Calculated properties

Calculations on Hf2Zr2CN3 (R-3m) with PET-OMat-S (machine-learned potential) yield an elastic stiffness constant C44 of 160.3 GPa, a Poisson's ratio (Hill) of 0.241, a longitudinal sound speed in the polycrystalline material of 6.474 km s⁻¹, an aggregate shear-wave velocity V_S of 3.780 km s⁻¹ and a θ_D^el of 542.9 K.
Calculations on FeCo2Cu (No. 123) with EAM (force field) yield an elastic stiffness constant C44 of 93.71 GPa, a Poisson's ratio (Hill) of 0.338, a longitudinal sound speed in the polycrystalline material of 4.975 km s⁻¹, an aggregate shear-wave velocity V_S of 2.460 km s⁻¹ and a θ_D^el of 364.8 K.
As measured, ZrN (Fm-3m) has a C44 of 138 GPa (295 K, neutron scattering), a Poisson's ratio of 0.26 and a Debye temperature of 515 K (calorimetric). With optB88-vdW, we obtain for cubic zirconium mononitride an elastic stiffness constant C44 of 114.2 GPa, a Poisson's ratio (Hill) of 0.259, a longitudinal sound speed in the polycrystalline material of 7.931 km s⁻¹, an aggregate shear-wave velocity V_S of 4.523 km s⁻¹ and a θ_D^el of 648.8 K.
Measurements on Al0.5Ga0.5Sb (alloy, F-43m) find a Knoop hardness of 3.29 GPa (polycrystal). Calculations on GaAlSb2 (P-4m2) with PET-OMAD-S (machine-learned potential) yield an elastic stiffness constant C44 of 36.45 GPa, a Poisson's ratio (Hill) of 0.257, an estimated Vickers hardness (empirical correlation) of 4.203 GPa, a longitudinal sound speed in the polycrystalline material of 4.169 km s⁻¹, an aggregate shear-wave velocity V_S of 2.384 km s⁻¹ and a θ_D^el of 257.2 K.
When Au (Fm-3m) is measured, the C44 is 42 GPa (fcc), the Poisson's ratio is 0.44 (fcc), the longitudinal speed of sound is 3240 m/s, or 3.24 km/s (293 K, hard drawn), the transverse speed of sound is 1200 m/s (293 K, hard drawn) and the Debye temperature is 170 K (approximate). With revTPSS, we obtain for fcc gold an elastic stiffness constant C44 of 45.96 GPa, a Poisson's ratio (Hill) of 0.419, a longitudinal sound speed in the polycrystalline material of 3.372 km s⁻¹, an aggregate shear-wave velocity V_S of 1.258 km s⁻¹ and a θ_D^el of 165.2 K.
Calculations on GaBP2 (P-4m2) with MACE-MPA-0 (machine-learned potential) yield an elastic stiffness constant C44 of 68.04 GPa, a Poisson's ratio (Hill) of 0.278, an estimated Vickers hardness (empirical correlation) of 7.589 GPa, a longitudinal sound speed in the polycrystalline material of 6.558 km s⁻¹, an aggregate shear-wave velocity V_S of 3.638 km s⁻¹ and a θ_D^el of 483.1 K.
With PET-OMAD-S (machine-learned potential), we obtain for wurtzite Si0.5Ge0.5 an elastic stiffness constant C44 of 40.47 GPa, a Poisson's ratio (Hill) of 0.246, an estimated Vickers hardness (empirical correlation) of 7.119 GPa, a longitudinal sound speed in the polycrystalline material of 5.952 km s⁻¹, an aggregate shear-wave velocity V_S of 3.456 km s⁻¹ and a θ_D^el of 412.6 K.
Calculations on MgCd2Zn3O6 (No. 156) with MACE-MPA-0 (machine-learned potential) yield an elastic stiffness constant C44 of 22.93 GPa, a Poisson's ratio (Hill) of 0.376, a longitudinal sound speed in the polycrystalline material of 5.161 km s⁻¹, an aggregate shear-wave velocity V_S of 2.303 km s⁻¹ and a θ_D^el of 322.6 K.